DFT results

Within r²SCAN, Fe3MnZr2 (space group R-3m) is found to have an interband ε2 at 0.5 eV of 40, an interband ε2 at 0.75 eV of 45, an interband ε2 at 1 eV of 46, an interband ε2 at 1.25 eV of 35, an interband ε2 at 1.5 eV of 35 and an interband ε2 at 2 eV of 28.

Within r²SCAN, CuFeSb (space group R3m) is found to have a magnetic moment per atom of 0.92 Bohr magnetons per atom. In the lab, CuFeSb (P4/nmm) shows a saturation moment per atom of 0.5667 μB (polycrystal, 2 K, SQUID magnetometry).